First-principles data

PBEsol+D4 run on NaCsPH [P3m1, trigonal] finished: computed lowest direct bandgap = 1.441 eV
r2SCAN0 run on AlCuSe2 [Pm, monoclinic], at 0.5 GPa finished: computed lowest direct bandgap = 2.886 eV [measured: AlCuSe2 (chalcopyrite, I-42d) at ambient pressure: band gap 2.71 eV]
DFT (LDA) run on ordered Ga0.25Al0.75P0.75Sb0.25 [Cm, monoclinic], at 2 GPa finished: computed lowest direct bandgap = 0.352 eV
DFT (PBEsol) run on IrKCs2H6 [Fm-3m, cubic] finished: computed lowest direct bandgap = 2.725 eV
DFT (r2SCAN) run on Ga2SSe2 [I4_1md, tetragonal] finished: computed lowest direct bandgap = 2.325 eV
HSE06+D3(BJ) run on Au2BrI [P-421m], at 0.5 GPa finished: computed lowest direct bandgap = 2.633 eV
DFT (r2SCAN) run on HfLiNO [Pmmn, orthorhombic], on the lattice of LiTiNO finished: computed lowest direct bandgap = 1.590 eV
hybrid DFT (HSE06) run on kesterite SnZnCu2Se4, at 4.5 GPa finished: computed lowest direct bandgap = 0.944 eV [measured: SnZnCu2Se4 (tetragonal, I-4) at ambient pressure: band gap 1.0 eV]
B3PW91 run on SnZrO4 [I-4m2, tetragonal], +2.4% biaxial strain in the (001) plane, other dimensions held finished: computed lowest direct bandgap = 5.072 eV
DFT (LDA) run on ordered ZnS0.25Se0.5Te0.25 [R3m, rhombohedral] finished: computed lowest direct bandgap = 0.443 eV
hybrid DFT (HSE06) run on alpha-PbO [P4/nmm] finished: computed lowest direct bandgap = 3.295 eV [measured: smallest direct gap 2.84 eV (300 K, optical absorption)]
PBE0 run on ordered Ga0.75Al0.25P0.5As0.5 [R3m, rhombohedral] finished: computed lowest direct bandgap = 2.656 eV